Crystal & Symmetry & Case & experiment & Method & Remark & Result \\
\hline
Sn2Ge7Si & Imm2 & - & - & SCAN & doubtful: it includes the strain energy of another functional's geometry & formation energy 0.06 eV per atom \\
Sr4H5F3 & P-43m & - & - & PET-OMAD-S (machine-learned potential) & - & volume 16.0 Å³ per atom \\
GaAsO3 & R3m & - & - & LDA & - & formation energy -1.73 eV per atom \\
RhClIBr & C2 & - & - & r2SCAN+D3(BJ) & - & mean electron effective mass 1.17 electron masses \\
magnesium cadmium zinc telluride Mg$_{2}$CdZnTe$_{4}$ & P$\bar{4}$m2 & biaxially strained by +3% in the (110) plane, cell otherwise fixed & - & HSE06 & - & theoretical band gap 2.10 eV \\
cadmium sulfide CdS & P3$_{1}$21 & - & CdS (F-43m): volume 24.81 Å³/atom (diffraction) & PET-MAD-S 1.6 (machine-learned potential) & - & volume 22.1 Å³ per atom \\
In$_{4}$SbAsBi$_{2}$ & I$\bar{4}$ & - & - & WC & - & density of states within about 0.2 eV of the Fermi level 0.033 states/eV per atom \\
MgCuTeF & P4/nmm & - & - & r2SCAN & - & volume 16.7 Å³ per atom \\
AuAgSn & Imm2 & - & - & r2SCAN & - & density of states within about 0.4 eV of the Fermi level 0.347 states/eV per atom; Drude plasma energy (mean over directions) 7.020 eV; resistivity times mean free path, ρλ (mean over directions) 11.12 10⁻¹⁶ Ω m² \\
YV2Ga2 & I4/mmm & at 20 GPa & - & r2SCAN & - & volume 15.3 Å³ per atom \\
barium phosphide Ba$_{5}$P$_{4}$ & Cmce & biaxially strained by +3% in the (001) plane, cell otherwise fixed & - & PBEsol & - & theoretical smallest direct gap 1.049 eV \\
Y$_{3}$CuAl$_{3}$Sn$_{2}$ intermetallic & P$\bar{6}$2m & - & - & HSE12s & without LO-TO splitting & highest zone-center phonon frequency 290 cm⁻¹ \\